Calculated properties

As measured, InP (F-43m) has a volume of 25.03 Å³/atom (diffraction). At the PBEsol level, wurtzite InP (P63mc) shows a cell volume per atom of 25.4 Å³ per atom.
In the lab, LaOI (P4/nmm) shows a volume of 26.12 Å³/atom (diffraction). At the MACE-MPA-0 (machine-learned potential) level, PbFCl-type LaOI (P4/nmm) shows a cell volume per atom of 27.9 Å³ per atom.
According to PBE, TiSiO4 (P321) has a cell volume per atom of 19.3 Å³ per atom.
At the PBE level, InAlN2 (Cm) (+1.2% uniaxial strain along [010]) shows a cell volume per atom of 13.2 Å³ per atom.
According to PBE, orthorhombic CoNi3Si8 (cobalt nickel silicide) (Cmmm) (-3% uniaxial strain along [001]) has a cell volume per atom of 13.0 Å³ per atom.
According to PET-OMAD-S (machine-learned potential), NiAuMg2 (P4/mmm) (+0.5% biaxial strain in the (110) plane) (remark: doubtful: it relaxed to a cell whose proportions differ from the given one's by over 8%) has a cell volume per atom of 15.5 Å³ per atom.
According to PET-OMAD-S (machine-learned potential), monoclinic ordered Sn0.2Si0.8C (Cm) (+0.5% uniaxial strain along [010]) has a cell volume per atom of 11.3 Å³ per atom.
At the rigid-ion Morse (force field) level, tetragonal ordered ZrGe0.5Si0.5O4 (P-4m2) (-1.5% biaxial strain in the (100) plane) shows a cell volume per atom of 25.2 Å³ per atom.